At the r2SCAN level, SnGeS2 (P21/m, #11) (remark: doubtful: it includes the strain energy of another functional's geometry) shows an enthalpy of formation of -0.37 eV atom⁻¹.

According to r2SCAN+rVV10, InGa2AsP2 (Cc, #9) has an enthalpy of formation of -0.43 eV atom⁻¹.

According to PBEsol, MgHg3Te4 (P-43m, #215) has an enthalpy of formation of -0.32 eV atom⁻¹.

According to PET-OMAD-S (machine-learned potential), Ti3Nb2N5 (I4/mmm) has an enthalpy of formation of -1.65 eV atom⁻¹.

At the PBE level, YNbO4 (P2/c, #13) (remark: doubtful: it includes the strain energy of another functional's geometry) shows an enthalpy of formation of -3.23 eV atom⁻¹.

At the PBEsol level, Al3VO6 (R-3, #148) shows an enthalpy of formation of -2.92 eV atom⁻¹.

According to PBE, PtPdAlZn (Fmmm, #69) (remark: doubtful: it includes the strain energy of another functional's geometry) has an enthalpy of formation of -0.72 eV atom⁻¹.

At the MACE-MPA-0 (machine-learned potential) level, TiCo (Pm-3m) shows an enthalpy of formation of -0.39 eV atom⁻¹. As measured, TiCo (Pm-3m) has a formation enthalpy of -82.6 kJ/mol (298 K, direct synthesis calorimetry).

At the SevenNet-0 (machine-learned potential) level, SrCaZrRuO6 (I-4) shows an enthalpy of formation of -2.51 eV atom⁻¹.

According to PBEsol, Sb4SnGe7 (P2, #3) has an enthalpy of formation of 0.16 eV atom⁻¹.

According to PBEsol, IrCu (P-6m2, #187) has an enthalpy of formation of 0.14 eV atom⁻¹.

According to MACE-MPA-0 (machine-learned potential), Sn4S5Se3 (R3m) has an enthalpy of formation of -0.38 eV atom⁻¹.